Crystal & Symmetry & Case & Method & Result & measured \\
\hline
ordered Hf₀.₆Zr₀.₄S₂ & C2/m & - & PBE+D3(BJ) & a 31.28 angstrom; cell length b 3.614 angstrom; unit-cell parameter c 5.739 angstrom; density 5.317 g/cc; ⟨dNN⟩ 2.538 angstrom; ∠(a, c) of the conventional cell 90.02 ° & - \\
CdPb₃SeTe₃ & Amm2 & - & PBEsol & a 4.511 angstrom; cell length b 12.21 angstrom; unit-cell parameter c 9.151 angstrom; density 7.879 g/cc; ⟨dNN⟩ 2.914 angstrom; distance from tellurium to the closest atom in its first coordination shell 2.881 angstrom & - \\
Mn₂Na₂O₃ & P4₃2₁2 & - & PBE+U & a 6.490 angstrom; unit-cell parameter c 9.449 angstrom & a = 6.42, c = 9.476 Å (293 K, diffraction) \\
TiNbSr₂O₆ & P4/mmm & - & PBE & a 4.005 angstrom; unit-cell parameter c 8.016 angstrom; density 5.322 g/cc; ⟨dNN⟩ 2.148 angstrom & - \\
MnFeP8 & Cc & - & PBE & a 5.093 angstrom; cell length b 10.51 angstrom; unit-cell parameter c 11.07 angstrom; ∠(a, c) of the conventional cell 92.00 ° & - \\
BiSbTe3 & P21/m & +0.5% biaxial strain in the (001) plane & PBE+D3(BJ) & a 7.521 angstrom; cell length b 4.331 angstrom; unit-cell parameter c 10.42 angstrom; density 7.178 g/cc; ⟨dNN⟩ 3.025 angstrom; distance from tellurium to the closest atom in its first coordination shell 2.943 angstrom & - \\
SnC & R3m & - & PBE & a 3.595 angstrom; unit-cell parameter c 96.93 angstrom; density 6.603 g/cc; ⟨dNN⟩ 2.201 angstrom; minimum distance from Sn to any other atom 2.200 angstrom & - \\
MnTl₂NaF₆ & I4/mmm & - & PBE+U & a 5.999 angstrom; unit-cell parameter c 8.957 angstrom & - \\
Co₉NbTaTi & P4mm & (001) in-plane biaxial strain of -1% & PBE & a 3.579 angstrom; unit-cell parameter c 10.93 angstrom; density 10.11 g/cc; ⟨dNN⟩ 2.528 angstrom; distance from cobalt to the closest atom in its first coordination shell 2.525 angstrom; longest Co bond length in the first coordination shell 2.577 angstrom & - \\
NiCrSb & P6̄2m & (0001) in-plane biaxial strain of -0.5% & PBEsol & a 6.413 angstrom; unit-cell parameter c 3.899 angstrom; density 8.338 g/cc; ⟨dNN⟩ 2.548 angstrom; distance from antimony to the closest atom in its first coordination shell 2.467 angstrom; longest Sb bond length in the first coordination shell 2.737 angstrom & - \\
NiRuGe₂ & P2₁ & (010) in-plane biaxial strain of -1.5% & PBE & a 4.685 angstrom; cell length b 4.924 angstrom; unit-cell parameter c 4.740 angstrom; density 9.265 g/cc; ⟨dNN⟩ 2.430 angstrom; distance from ruthenium to the closest atom in its first coordination shell 2.444 angstrom & - \\
Ni₄Co₂FeMn & Pmm2 & uniaxial strain ε = +1% along [100] & PBE & a 3.610 angstrom; cell length b 4.980 angstrom; unit-cell parameter c 5.009 angstrom; density 8.545 g/cc; ⟨dNN⟩ 2.479 angstrom; distance from cobalt to the closest atom in its first coordination shell 2.461 angstrom & - \\
InB₅N₆ & P6̄2m & - & r2SCAN+D3(BJ) & a 4.635 angstrom; unit-cell parameter c 6.652 angstrom; density 3.394 g/cc; ⟨dNN⟩ 1.513 angstrom; distance from boron to the closest atom in its first coordination shell 1.392 angstrom; longest B bond length in the first coordination shell 1.546 angstrom & - \\
ordered MoSe₀.₅Te₁.₅ & P3m1 & (0001) in-plane biaxial strain of -0.75% & PBE+D3(BJ) & a 3.414 angstrom; unit-cell parameter c 13.49 angstrom; density 7.972 g/cc; ⟨dNN⟩ 2.653 angstrom; distance from tellurium to the closest atom in its first coordination shell 2.702 angstrom; longest Te bond length in the first coordination shell 2.714 angstrom & - \\
TaFeGe & Pnma & - & PBE & a 6.268 angstrom; cell length b 3.855 angstrom; unit-cell parameter c 7.073 angstrom & a = 6.241, b = 3.781, c = 7.253 Å (single crystal, single-crystal X-ray diffraction, on the paper's own axes) \\
Cu2InGaSe4 & I-4 & +2% biaxial strain in the (001) plane & PBE & a 5.889 angstrom; unit-cell parameter c 11.29 angstrom; density 5.325 g/cc; ⟨dNN⟩ 2.483 angstrom; distance from indium to the closest atom in its first coordination shell 2.651 angstrom; longest In bond length in the first coordination shell 2.651 angstrom & - \\
Al₂RuB₆ & R3̄m & R3̄m atomic arrangement with 67% mixed pairs & PBE & a 5.212 angstrom; unit-cell parameter c 9.880 angstrom; density 4.713 g/cc; ⟨dNN⟩ 1.954 angstrom & - \\
MnMgTe₂ & P4̄m2 & - & PBE & a 4.519 angstrom; unit-cell parameter c 6.395 angstrom; density 4.253 g/cc; ⟨dNN⟩ 2.747 angstrom; distance from tellurium to the closest atom in its first coordination shell 2.725 angstrom; longest Te bond length in the first coordination shell 2.812 angstrom & - \\
TiSiO4 & C2 & +0.5% biaxial strain in the (001) plane & PBE & a 5.672 angstrom; cell length b 9.824 angstrom; unit-cell parameter c 9.116 angstrom; density 1.830 g/cc; ⟨dNN⟩ 1.682 angstrom; distance from titanium to the closest atom in its first coordination shell 1.815 angstrom & - \\
monoclinic SnK₂Cl₆ & - & (010) in-plane biaxial strain of +1.6% & r²SCAN & a 7.179 angstrom; cell length b 7.074 angstrom; unit-cell parameter c 12.39 angstrom; density 2.636 g/cc; ⟨dNN⟩ 2.618 angstrom; distance from tin to the closest atom in its first coordination shell 2.449 angstrom & SnK2Cl6 (P21/c): a = 6.983, b = 7.012 Å (40 K, neutron powder diffraction, on the paper's own axes); unstrained SnK2Cl6 (cubic I1_1, Fm-3m): density = 2.7 g/cm³ \\
Ga₃Fe & P4₂/mnm & (001) in-plane biaxial strain of +3% & PBE & a 6.455 angstrom; unit-cell parameter c 6.367 angstrom; density 6.636 g/cc; ⟨dNN⟩ 2.415 angstrom; distance from gallium to the closest atom in its first coordination shell 2.407 angstrom; longest Ga bond length in the first coordination shell 2.509 angstrom & unstrained Ga3Fe (tetragonal Ga3Fe type, P42/mnm): a = 6.263, c = 6.555 Å (powder, X-ray diffraction) \\
AlGa₇P₆Sb₂ & Pm & (001) in-plane biaxial strain of -2% & PBEsol & a 9.268 angstrom; cell length b 3.872 angstrom; unit-cell parameter c 9.601 angstrom; density 4.558 g/cc; ⟨dNN⟩ 2.369 angstrom; distance from aluminum to the closest atom in its first coordination shell 2.308 angstrom & - \\
ZrHf₃S₇Se & Cm & uniaxial strain ε = -1.2% along [010] & PBE+D3(BJ) & a 24.10 angstrom; cell length b 3.578 angstrom; unit-cell parameter c 6.282 angstrom; density 5.913 g/cc; ⟨dNN⟩ 2.543 angstrom; distance from zirconium to the closest atom in its first coordination shell 2.536 angstrom & - \\
Ni₄CoSi₁₀ & I4/m & - & r²SCAN & a 8.453 angstrom; unit-cell parameter c 5.358 angstrom; density 4.983 g/cc; ⟨dNN⟩ 2.306 angstrom; distance from silicon to the closest atom in its first coordination shell 2.303 angstrom; longest Si bond length in the first coordination shell 2.325 angstrom & - \\